Simulation summary

At the r2SCAN level, the Mössbauer signal from 193Ir nuclei in Sc5IrAu2 [Pbam, #55] shows an Ir quadrupole splitting of 6.81 mm/s, an electric field gradient Vzz at Ir of 38.4 ×10²¹ V/m² and an EFG asymmetry parameter η at the Ir site of 0.98.
According to r2SCAN, Na4SnO3 [Cc, #9] has a polaron mass for holes of 7.7 m_e.
At the r2SCAN level, the 193Ir Mössbauer spectrum of LaIrGa6 [P4/mmm] shows an Ir quadrupole splitting of 0.93 mm/s, an electric field gradient Vzz at Ir of 6.03 ×10²¹ V/m² and an EFG asymmetry parameter η at the Ir site of 0.00.
According to r²SCAN with spin–orbit coupling, Sr2PtTiO6 [I4/m, #87] (remark: The undoped crystal's own electrons and holes change the coefficient by 10 μV/K or more up to 10¹⁸ per cm³ at 900 K, and the second set's often at heavier doping and lower temperature too. Those values hang on the gap, and on giving electrons and holes the same relaxation time. r2SCAN usually makes a gap too narrow. HSE06 gives these bands a gap of 2.48 eV) has a Sc (undoped, 600 K) of -63 μV K⁻¹.
At the r²SCAN with spin–orbit coupling level, RbEu2Br5 [I4/mcm] shows a Eu orbital magnetic moment (spin quantization axis along c) of -0.017 Bohr magnetons and a μ_orb of Eu (spins ∥ a) of -0.003 Bohr magnetons.
At the r²SCAN with HSE06 band edges level, the point defect Sc(Mg) in MgAl2TiO6 [R3, #146] (at the allowed chemical potentials that minimize its formation energy) (remark: further charges may be stable) shows a formation energy for EF in the middle of the band gap of -1.03 eV.
At the r2SCAN level, RhPt3Sb8 [R-3, #148] shows an electric field gradient Vzz at Pt of -5.79 ×10²¹ V/m² and an EFG asymmetry parameter η at the Pt site of 0.19.
At the r2SCAN level, La8IrIn2 [C2/m, #12] shows an electric field gradient Vzz at Ir of 30.1 ×10²¹ V/m², an EFG asymmetry parameter η at the Ir site of 0.70, an Ir quadrupolar coupling constant CQ (absolute value) of 595 MHz and a highest nuclear quadrupole resonance frequency of iridium of 321 MHz.
At the r²SCAN with spin–orbit coupling level, Rh2CoGa [P4/mmm, #123] shows a Rh orbital magnetic moment (spin quantization axis along c) of 0.037 Bohr magnetons and a μ_orb of Rh (spins ∥ a) of 0.027 Bohr magnetons.
According to r2SCAN, the Mössbauer signal from 193Ir nuclei in InIrO4 [I41md, #109] has an Ir quadrupole splitting of 5.27 mm/s, an electric field gradient Vzz at Ir of 33.9 ×10²¹ V/m² and an EFG asymmetry parameter η at the Ir site of 0.24.
At the HSE06 with spin–orbit coupling level, conduction-band electrons in Ta3Ru5B2 [P4/mbm, #127] shows a maximum PF/τ at 600 K of 1.7 ×10¹⁰ W/(m K² s) and a maximum PF/τ at 900 K of 1.8 ×10¹⁰ W/(m K² s).
At the PBE0 level, H(i)-Al(Ge) in hexagonal germania shows a (+/0) defect level above the top of the valence band of 1.01 eV.
According to r2SCAN, the neutral point defect Va(Gd) in GdMg2 [Fd-3m, #227] (Gd-rich regime) has an unrelaxed E_form of 2.08 eV.
At the HSE06 with spin–orbit coupling level, p-type transport in copper(I) tetrabromoaluminate (CuAlBr4) [P-42c, #112] shows a thermoelectric power at 900 K and a carrier density of 1e+18 cm⁻³ of 832 μV K⁻¹, a thermoelectric power at 900 K and a carrier density of 1e+19 cm⁻³ of 634 μV K⁻¹, a thermoelectric power at 900 K and a carrier density of 1e+20 cm⁻³ of 436 μV K⁻¹ and a thermoelectric power at 900 K and a carrier density of 1e+21 cm⁻³ of 243 μV K⁻¹.
According to r2SCAN, Ni2Rh4IrPt [P4/mmm] has an electric field gradient Vzz at Pt of -2.59 ×10²¹ V/m² and an EFG asymmetry parameter η at the Pt site of 0.00.
At the r2SCAN level, cesium osmiamate (CsOsO3N) [Pnma, #62] shows an Os quadrupolar coupling constant CQ (absolute value) of 144 MHz and a highest nuclear quadrupole resonance frequency of osmium of 73.8 MHz.
According to HSE06, Fe2PaWO8 [I-4m2, #119] has a calculated minimum direct energy gap of 1.37 eV and a calculated band gap with SOC of 1.28 eV.
At the r2SCAN level, TaCoRuIr [Pmmm, #47] shows an electric field gradient Vzz at Ir of 10.9 ×10²¹ V/m², an EFG asymmetry parameter η at the Ir site of 0.40, an Ir quadrupolar coupling constant CQ (absolute value) of 214 MHz and a highest nuclear quadrupole resonance frequency of iridium of 110 MHz.
At the r²SCAN with spin–orbit coupling level, Cr2Pd9Ag [P4/mmm, #123] shows a magnetocrystalline anisotropy constant of -0.49 MJ/m³ and a magnetic anisotropy energy (MAE) of -0.27 meV per magnetic atom.
According to r²SCAN+rVV10, BaHgSn2Br8 [P-1, #2] has a Hg quadrupolar coupling constant CQ (absolute value) of 361 MHz and a highest nuclear quadrupole resonance frequency of mercury of 184 MHz.
At the r2SCAN level, La2Ir3AuAs4 [P-4m2, #115] shows an electric field gradient Vzz at Au of -2.94 ×10²¹ V/m² and an EFG asymmetry parameter η at the Au site of 0.00.
At the r2SCAN level, the Mössbauer signal from 197Au nuclei in La2Au2Zn15 [R-3m, #166] shows an Au quadrupole splitting of 0.25 mm/s, an electric field gradient Vzz at Au of 2.37 ×10²¹ V/m² and an EFG asymmetry parameter η at the Au site of 0.00.
At the r²SCAN with spin–orbit coupling level, Cs2MnBr4Cl2 [I4/mmm, #139] shows a Br orbital magnetic moment (spin quantization axis along c) of 0.018 Bohr magnetons.
At the HSE06 level, the point defect H(i) in Ba2CaPd3O6 [Fmmm, #69] (remark: further charges may be stable) shows a (0/-) defect level above the top of the valence band of 2.35 eV and a (0/-) defect level below the bottom of the conduction band of 0.71 eV.
According to HSE06, N on O's site in Cd5OS4 [I-4m2] has a (0/-) defect level above the top of the valence band of 1.60 eV and a (0/-) defect level below the bottom of the conduction band of 0.14 eV.
According to r2SCAN, FeRhPd2Pt2 [Pmc21, #26] has an EFG asymmetry parameter η at the Rh site of 0.54.
At the GW (G0W0 from HSE06) level, Cu2GeSe3 [Cc] shows a calculated minimum direct energy gap of 0.55 eV. When Cu2GeSe3 (Cc) is measured, the band gap is 0.81 eV (300 K, optical absorption edge).
At the r2SCAN level, Bi on InAlAs2(001) shows an interfacial energy of 0.72 J m-2.
At the r²SCAN with HSE06 band edges level, the point defect La(Ba) in Ba2SrTeO6 [R-3, #148] (at the allowed chemical potentials that minimize its formation energy) shows a formation energy for EF in the middle of the band gap of 0.63 eV.
According to r²SCAN with HSE06 band edges, the point defect H(i) in BaGa2Si2O8 [C2/c, #15] has a ZPL (h⁺ capture at q = 0) of 4.36 eV, a relaxation energy E_rel (hole capture, initial charge 0) of 2.24 eV, a mean energy of the phonons coupled to hole capture by a centre of charge 0 of 62 meV, a classical barrier ΔEb for non-radiative hole capture in the 0 charge state of 0.51 eV, a photoluminescence peak energy for radiative recombination of a valence-band hole with the defect in charge state 0 of 2.13 eV and a FWHM at 300 K of the luminescence from hole capture by a centre of charge 0 of 0.96 eV.
According to r²SCAN with spin–orbit coupling, PdVSe4 [Cm, #8] has a V orbital magnetic moment (spin quantization axis along [−0.11 0 1]) of -0.010 Bohr magnetons.
According to HSE06, the point defect S(F) in SrBiS2F [P4/nmm, #129] (remark: By its imaginary polar vibration the perfect crystal would distort at 0 K, and these numbers are for the undistorted form) has a (2+/+) defect level above the top of the valence band of 1.10 eV, a (2+/+) defect level below the bottom of the conduction band of 0.12 eV, a (+/0) defect level above the top of the valence band of 1.22 eV and a (+/0) defect level below the bottom of the conduction band of 0.00 eV.